Formula, Space group, System, Functional, Remark, Result, lab value
Mn2Pt5Zn, Pbam, "(100) surface, 13.6 Å film", PBEsol, -, work function 4.66 eV, -
Hg4ZnSe2Te3, Imm2, "(100) surface, 8.9 Å film", r²SCAN, -, ionization energy 5.21 eV, -
LaFe2Si(11-20) slab, R3m, 7.8 Å thick film, HSE06, -, magnetic moment 1.20 μ_B/atom, -
Ge4Sn4SeSTe6, I4mm, -, r²SCAN, -, CBM effective mass 0.22 m₀, -
TiSn2PtS8, P2/m, "neutral native Pt interstitial (Pt_i), 24-atom supercell, referenced to the pure elements", PET-MAD-S 1.6 (machine-learned potential), doubtful: it includes the strain energy of another functional's geometry, formation energy 0.96 eV, -
Sr2ZnPBi, P2_1/m, -, N12, without LO-TO splitting, highest optical phonon frequency at Γ 368 1/cm, -
Mg2Al2S2Se3, P-3m1, "ultrathin sheet, 1L nanosheet", HSE06+D3, -, average nearest-neighbor distance 2.372 Å; out-of-plane distance between the outermost atoms 12.28 Å; a-axis lattice constant 3.802 Å, -
MgIr2In, Fm-3m, "(110) surface, 4.5 Å film", HISS, doubtful, density of electronic states g(E) within roughly 0.2 eV on either side of the Fermi level 0.495 states/eV per atom, -
PbCdSnS3, P3m1, -, PET-OMat-S (machine-learned potential), -, modulus of rigidity (Hill average) 20.34 GPa; Young's modulus E in the Hill approximation 54.57 GPa; elastic stiffness constant C11 80.53 GPa; elastic stiffness constant C12 45.17 GPa; elastic stiffness constant C13 45.04 GPa; elastic stiffness constant C33 83.80 GPa, -
Cu2I3, Cc, "Ag substituting for Cu (site 2 of 2), 1 in 12", MACE-MPA-0 (machine-learned potential), -, substitution energy 0.02 eV, -
Heusler YAg2In(1 1 0) slab, -, 9.7 Å thick film, r²SCAN, -, average nearest-neighbor distance 2.977 Å; slab thickness between the outermost nuclei 7.573 Å; shortest interatomic distance d_min 2.965 Å, -
KFeCl4, P21/c, "(001) surface, 4.9 Å film", HSEsol, -, highest spin magnetic moment among all atomic sites 4.010 Bohr magnetons, -
CrMnAl2(1 1 0) slab, P4mm, 4.1 Å thick film, vdW-DF2, -, calculated energy band gap 0.00 eV, -
Sc7CoBr12, R-3, "Hf on the Sc site (Hf_Sc) (next to 5 Br and 1 Co), dopant: Hf, 14.3%", SCAN, -, total spin magnetic moment of the cell 1 Bohr magnetons; highest spin magnetic moment among all atomic sites 0.538 Bohr magnetons, -
Hf2TiSi2, P4/mbm, "neutral Ti-on-Hf antisite, 30-atom cell, from the pure elements", vdW-DF2, doubtful: it includes the strain energy of another functional's geometry, formation energy -0.02 eV, -
TmAl3(1 1 1) slab, Pm-3m, 7.2 Å thick film, r²SCAN, doubtful: the cell isn't fully relaxed, magnetic moment 0.48 μ_B/atom, -
SrTiSb2, R-3m, "(11-20) surface, 8.2 Å film", PBEsol, -, γ_surf 0.75 J/m², -
KNaPdS2, Cmc2_1, "neutral native K interstitial (K_i), 50-atom supercell, referenced to the pure elements", PET-OMat-S (machine-learned potential), -, formation energy 0.16 eV, -
trigonal LN, -, "B on the Li site (B_Li), site fraction 1/8", r²SCAN, doubtful, substitution energy 3.19 eV, -
BaMnRhP2, I-4m2, "neutral missing P atom (v_P), 25-atom supercell", r²SCAN, -, density of electronic states g(E) within roughly 0.4 eV on either side of the Fermi level 0.600 states/eV per atom; spin polarization P close to the Fermi level -1.36 %; total spin magnetic moment of the cell 10.24 Bohr magnetons; highest spin magnetic moment among all atomic sites 3.491 Bohr magnetons, -
Y2IrNi3Ga4, C222, "Cu on the Ni site (Cu_Ni) (4-fold site), site fraction 1/9", r²SCAN, -, density of electronic states g(E) within roughly 0.4 eV on either side of the Fermi level 0.577 states/eV per atom, -
hexagonal ScRuSi(10-10) slab, -, 11.9 Å thick film, HISS+SOC, -, calculated energy band gap 0.00 eV, "bulk ScRuSi (Pnma): band gap = 0 eV (a metal, no gap)"
Cs2NaCrF6, Fm-3m, "(110) surface, 6.1 Å film", LDA+U, doubtful: it includes the strain energy of another functional's geometry, γ_surf 0.56 J/m², -
Al4CO4 (aluminum tetraoxycarbide), Cmc2_1, -, MGGAC, -, calculated largest spacing between adjacent energy levels near the Fermi level 4.735 eV; calculated gap between the highest occupied and lowest unoccupied levels 4.735 eV, -
MgVO3, Cmcm, "Cl substituting for O (2-fold site), 1 in 18", r2SCAN+D3(BJ)-ATM, -, total spin magnetic moment of the cell 7 Bohr magnetons; highest spin magnetic moment among all atomic sites 1.559 Bohr magnetons, -
Mg2ZnS2Se, Cmc2_1, "Bi on the Zn site (Bi_Zn), site fraction 1/8", LDA, -, total spin magnetic moment of the cell 1.002 Bohr magnetons; highest spin magnetic moment among all atomic sites 0.382 Bohr magnetons, -
Ba7SrPb2Te10, Amm2, -, r²SCAN, doubtful: the cell and its end members may not have kept one structure, enthalpy of mixing ΔH_mix from the I4/mmm end members Sr4PbTe5 and Ba4PbTe5 6.390 meV/atom, -
HgS (mercuric sulfide), P4_2/mnm, "(1 1 0) face, 12.7 Å thick film", Stillinger-Weber (force field), -, γ_surf 0.57 J/m², -
Nb2Ti3C5, R-3m, -, HSE12s, -, density of electronic states g(E) within roughly 0.4 eV on either side of the Fermi level 0.231 states/eV per atom, -
antiferroelectric potassium cyanide(0 0 1) slab, -, 10.5 Å thick film, HSE06, -, γ_surf 0.29 J/m², -
CsHgTlCl6, P312, -, r²SCAN, -, V/N 35.5 Å3/atom, -
CsMnO6At, P312, "neutral interstitial Li atom (Li_i), 27-atom supercell", HSE06, doubtful, calculated largest spacing between adjacent energy levels near the Fermi level 1.264 eV, -